We ran SCAN on hexagonal diamond Si [P6_3/mmc, hexagonal] (ε_biax = -1% in the (11-20) plane) and found that its energy relative to the unstrained structure is 2.974 meV/atom and its mean in-plane stress (negative in compression) is -2.386 GPa.
We ran DFT (r2SCAN) on Y2BiO2 [I4/mmm, tetragonal] (ε_biax = +2.4% in the (100) plane) and found that its c-axis length is 13.81 Å, its theoretical density is 6.703 g/cm^3, its average nearest-neighbor distance is 2.492 Å, its smallest first-neighbour distance of yttrium is 2.214 Å, its largest Y–ligand distance in the first coordination shell is 2.253 Å and its strain along the (100) plane normal is -2.007 %. Experimentally, unstrained Y2BiO2 (I4/mmm) has c = 13.25 Å (powder).
We ran DFT-PBEsol on GaAl4N5 [Imm2, orthorhombic] (-0.5% axial strain in the [100] direction) and found that its atomic volume is 10.6 A^3/atom.
We ran GW (G0W0 from r2SCAN) on InGa3P3As [R3m, rhombohedral] and found that its theoretical min. direct gap is 1.243 eV.
When LaYCu2 [P4/mmm, tetragonal] is calculated with DFT-PBEsol, the wavenumber of the lowest-lying optical phonon at the Brillouin zone centre (negative if imaginary) is 68.71 cm-1.
We ran HISS on T′-La2CuO4 (-2.25% biaxial strain parallel to (100), zero out-of-plane strain) (remark: without LO-TO splitting) and found that its highest Γ-point phonon frequency is 544 cm-1. In the lab, unstrained La2CuO4 (Cmce) shows a highest zone-centre phonon of 684 cm⁻¹ (10 K, infrared reflectance with Kramers-Kronig analysis).
When Mg4HgSSe4 [R3m, rhombohedral] is calculated with PET-OMat-S (machine-learned potential), the enthalpy of formation is -1.06 eV atom⁻¹.
When GaPSSe3 [P1, triclinic] (at the lattice parameters of GaAsSSe3) is calculated with hybrid DFT (HSE06), the wavenumber of the lowest-lying optical phonon at the Brillouin zone centre (negative if imaginary) is 53.88 cm-1.
We ran DFT-PBEsol on Rb2AcBiS4 [P2/m] and found that its wavenumber of the lowest-lying optical phonon at the Brillouin zone centre (negative if imaginary) is 20.52 cm-1, its direction-averaged optical dielectric constant is 5.830 and its directionally averaged long-wavelength refractive index is 2.415.
When MnCoP4 [P2/m, monoclinic] (at the lattice parameters of MnRuP4) is calculated with DFT-PBEsol, the wavenumber of the lowest-lying optical phonon at the Brillouin zone centre (negative if imaginary) is 178.8 cm-1.
We ran hybrid DFT (HSE06) on GeSSe [I212121] and found that its electron effective mass is 0.78 m_e.
We ran DFT-PBEsol on chalcopyrite ZnGeAs2 [I-42d] (remark: without LO-TO splitting) and found that its highest Γ-point phonon frequency is 268 cm-1. As measured, it has a highest zone-centre phonon of 276 cm⁻¹ (room-temperature micro-Raman).